GFN1-xTB (tight binding) predicts that ordered Al0.25Ga0.75N (Pm, #6) has an atomic volume of 12.8 A^3/atom.

DFT-PBEsol gives CsReN2F2 (C2/c) (+1% uniaxial strain along [100]) an atomic volume of 18.8 A^3/atom.

PET-OMat-S (machine-learned potential) gives SnCdSTe (R3m, #160) an atomic volume of 27.2 A^3/atom.

rev-vdW-DF2 predicts that BiCrS2Br2 (Pmm2, #25) (+2.4% [010] uniaxial strain) has an atomic volume of 26.7 A^3/atom.

MACE-MPA-0 (machine-learned potential) gives ScAlO3 (C2/m, #12) (under biaxial strain of -0.8% in the (001) plane) an atomic volume of 11.4 A^3/atom. In experiments on unstrained ScAlO3 (Pnma), the volume is 9.30 Å³/atom (293 K, diffraction).

PBE+rVV10L predicts that HfSiO4 (F-43m, #216) has an atomic volume of 23.3 A^3/atom. In the lab, HfSiO4 (I41/amd) shows a volume of 10.73 Å³/atom (diffraction).

PET-OMAD-S (machine-learned potential) gives AgSn2 (Fm-3m, #225) an atomic volume of 24.8 A^3/atom.

MACE-MPA-0 (machine-learned potential) gives Ge5C3 (P-43m) an atomic volume of 14.6 A^3/atom.

DFT-PBEsol predicts that MoNbTi2O8 (C2/m, #12) (under biaxial strain of -3% in the (010) plane) has an atomic volume of 10.6 A^3/atom.

PBE+D3(BJ) gives TaW2MoS8 (P-6m2) (-1% biaxial strain in the (0001) plane) an atomic volume of 17.4 A^3/atom.

PET-OMAD-S (machine-learned potential) predicts that NaSn2As2 (R-3m, #166) (under biaxial strain of -1.5% in the (0001) plane) has an atomic volume of 25.0 A^3/atom. In the lab, unstrained NaSn2As2 (R-3m) shows a volume of 25.55 Å³/atom (diffraction).

SevenNet-0+D3(BJ) (machine-learned potential) gives SiO2 (P6322, #182) (under biaxial strain of +1.2% in the (0001) plane) an atomic volume of 16.0 A^3/atom. In the lab, unstrained SiO2 (P3221) shows a volume of 12.57 Å³/atom (diffraction).